Calculated properties

| Compound | Space group | System | Functional | Remark | Result | lab value |
|---|---|---|---|---|---|---|
| PtTe | P6_3/mmc, no. 194 | - | optB86b-vdW | doubtful: it includes the strain energy of another functional's geometry | structural energy difference relative to the R-3m form 141.9 meV atom⁻¹ | - |
| Si6C5Ge | P3m1, no. 156 | at 3 GPa | SCAN | - | computed band gap Eg 0.00 eV | - |
| CsSbI4 | Cmmm, no. 65 | - | DFT (LDA) | - | computed band gap Eg 1.33 eV | - |
| Co9EuP4 | I4/mcm, no. 140 | - | PBE+U | - | computed lowest unoccupied minus highest occupied band energy on the Brillouin-zone sampling grid (can exceed the band gap, 0 if smaller than 0.1 eV) 0.00 eV | - |
| GaAlBN3 | P3m1 | - | SevenNet-l3i5 (machine-learned potential) | - | heat of formation -0.73 eV/atom | - |
| ZnCuH2 | P4/mmm, no. 123 | - | DFT-PBEsol | - | DOS near EF (about ±0.2 eV) 0.241 states/eV per atom; average Fermi velocity 9.071 10⁵ m/s | - |
| SnTiSr2O6 | P4/mmm, no. 123 | - | DFT-PBE | - | heat of formation -2.64 eV/atom | - |
| cubic perovskite TiSrO3 | - | biaxial ε∥ = -3%, (001) plane | LAK | - | atomic volume 11.8 Å^3/atom | unstrained TiSrO3 (Pm-3m): volume 11.85 Å³/atom (diffraction) |
| In7P5As2 | Imm2, no. 44 | Imm2 ordering, 48% unlike pairs | DFT-PBEsol | - | density 5.022 g/cm³; mean nearest-neighbour distance 2.557 Å; a-axis length 4.202 Å; cell parameter along the b axis 29.40 Å; cell length c 5.934 Å | - |
| InSc2YN4 | I-4m2, no. 119 | (001) biaxial strain, ε∥ = +2.25%, ε⊥ = 0 | DFT-PBEsol | - | direction-averaged in-plane stress σip (positive for tension) 8.699 GPa | - |
| Nb2SrLi2O7 | I4/mmm, no. 139 | biaxial ε∥ = +1.5%, (001) plane | MACE-MPA-0 (machine-learned potential) | - | strain energy per atom 4.738 meV atom⁻¹; direction-averaged in-plane stress σip (positive for tension) 4.010 GPa | - |
| Cs2Se3 | Cmc2_1, no. 36 | using the Cs2Te3 cell parameters | HSE06@PBE | - | computed band gap Eg 1.68 eV | - |
| Ge4S2TeSe | Pm, no. 6 | - | SevenNet-l3i5 (machine-learned potential) | doubtful: it includes the strain energy of another functional's geometry | heat of formation -0.18 eV/atom | - |
| Al2In4P3Sb3 | Cm, no. 8 | biaxial ε∥ = +3%, (001) plane | DFT-PBEsol | - | longest In bond length in the first coordination shell 2.833 Å; perpendicular strain ε⊥ along the (001) normal -1.834 % | - |
| MnCdSe2 | Pm, no. 6 | - | DFT-r2SCAN | - | average electron effective mass 0.17 m0 | - |
| PbTiSr2O6 | P4/mmm, no. 123 | - | revPBE | doubtful: it includes the strain energy of another functional's geometry | heat of formation -2.16 eV/atom | - |
| corundum-type Rh2O3 | - | biaxial ε∥ = +0.5%, (10-10) plane | DFT-PBEsol | - | cell length c 13.97 Å; density 7.920 g/cm³; mean nearest-neighbour distance 2.034 Å; min. O–1NN distance 2.034 Å; longest O bond length in the first coordination shell 2.075 Å; perpendicular strain ε⊥ along the (10-10) normal -0.549 % | unstrained Rh2O3 (I, corundum, R-3c): c = 13.853 Å (298 K); unstrained Rh2O3 (hexagonal, R-3c): density 8.2 g/cm³ (298 K) |
| Ge3Hf3N8 | P-6, no. 174 | - | GLLB-SC | - | average electron effective mass 0.35 m0 | - |
| HgSiNP | P3m1, no. 156 | -1.5% [11-20] uniaxial strain | PET-OMat-S (machine-learned potential) | without LO-TO splitting | highest phonon wavenumber at q = 0 (without LO–TO splitting) 933 cm-1 | - |
| GeNb2O6 | R3, no. 146 | - | DFT-PBEsol | doubtful | harmonic average of the effective mass of holes over crystal directions 5.746 m0 | - |
| ilmenite TiNiO3 | R-3, no. 148 | - | PBE+U | - | magnetic moment per atom 0.40 μB per atom | saturation moment per atom 0.446 μB (in a saturating field, 1.5 K, pulsed-field magnetisation) |
| stannite SnMnCu2S4 | I-42m, no. 121 | (100) biaxial strain, ε∥ = +1.5%, ε⊥ = 0 | PET-OMat-S (machine-learned potential) | - | strain energy per atom 3.920 meV atom⁻¹; direction-averaged in-plane stress σip (positive for tension) 1.974 GPa | - |
| Sn5SeTe4 | R-3m | - | DFT-PBEsol | - | a-axis length 4.401 Å; cell length c 53.77 Å; density 6.533 g/cm³; mean nearest-neighbour distance 3.096 Å; min. Sn–1NN distance 3.000 Å; longest Sn bond length in the first coordination shell 3.141 Å | - |
| HfSnS4 | P2/m | +3% biaxial strain in the (100) plane, other dimensions held | PBE+D3(BJ) | without LO-TO splitting | highest phonon wavenumber at q = 0 (without LO–TO splitting) 308 cm-1 | - |